PET-MAD-S 1.6 (machine-learned potential) gives tetragonal Sc$_5$N$_4$P (space group #87) (remark: without LO-TO splitting) a highest Γ-point phonon frequency of 562 1/cm.
PET-OMat-S (machine-learned potential) predicts that MgCdCuO3 (space group Cmcm) (remark: without LO-TO splitting) has a highest Γ-point phonon frequency of 591 1/cm.
PET-OMat-S+D3(BJ) (machine-learned potential) predicts that K2Ag2SeTe (space group P4mm) (remark: without LO-TO splitting) has a highest Γ-point phonon frequency of 148 1/cm.
rigid-ion Morse (force field) gives cubic red copper oxide (Cu$_2$O) (space group #224) (ε$_{biax}$ = +1.2% in the (111) plane) (remark: without LO-TO splitting) a highest Γ-point phonon frequency of 691 1/cm. Experiment gives unstrained Cu2O (cuprite, Pn-3m) a highest zone-centre phonon of 605 cm⁻¹ (single crystal, infrared reflectance with Kramers-Kronig transformation).
MACE-MPA-0 (machine-learned potential) predicts that orthorhombic Ag$_3$Co$_3$Fe$_2$ (space group #47) (remark: without LO-TO splitting) has a highest Γ-point phonon frequency of 224 1/cm.
PBEsol gives tetragonal ordered Sn$_{0.25}$Si$_{0.75}$ (space group #115) (remark: without LO-TO splitting) a highest Γ-point phonon frequency of 455 1/cm.
PBE gives rhombohedral ordered Sc$_{0.5}$Al$_{0.5}$N (space group #166) (remark: without LO-TO splitting) a highest Γ-point phonon frequency of 668 1/cm.
LDA gives zinc-blende HgSe (space group F-43m) (+1.5% biaxial strain in the (001) plane) (remark: without LO-TO splitting) a highest Γ-point phonon frequency of 133 1/cm. Experiment gives unstrained HgSe (F-43m) a highest zone-centre phonon of 132 cm⁻¹ (far-infrared reflectivity).
MACE-MPA-0 (machine-learned potential) gives CaCdZn10 (space group P6/mmm) (remark: without LO-TO splitting) a highest Γ-point phonon frequency of 225 1/cm.
SevenNet-l3i5 (machine-learned potential) gives tetragonal CuKF$_2$ (space group #123) (remark: without LO-TO splitting) a highest Γ-point phonon frequency of 320 1/cm.
MACE-MPA-0 (machine-learned potential) gives tetragonal TaLi$_2$AsO$_6$ (space group #83) (remark: without LO-TO splitting) a highest Γ-point phonon frequency of 828 1/cm.
PBE predicts that tetragonal ZnFe$_2$LiAs$_2$ (space group #99) (+2% strain applied along the [001] axis) (remark: without LO-TO splitting) has a highest Γ-point phonon frequency of 374 1/cm.
PBEsol predicts that rock salt titanium(IV) carbide (space group #225) (P = 8 GPa) (remark: without LO-TO splitting) has a highest Γ-point phonon frequency of 568 1/cm.
PET-OMat-S (machine-learned potential) predicts that tetragonal Al$_2$TiCo (space group #123) (remark: without LO-TO splitting) has a highest Γ-point phonon frequency of 340 1/cm.
PBE gives cubic stannic sulfide (SnS$_2$) (space group #227) (remark: without LO-TO splitting) a highest Γ-point phonon frequency of 302 1/cm. Measurements on SnS2 (P-3m1) find a highest zone-centre phonon of 339 cm⁻¹ (single crystal, room-temperature far-infrared reflectivity).
PBEsol gives Al6N5P (space group P3m1) (remark: without LO-TO splitting) a highest Γ-point phonon frequency of 789 1/cm.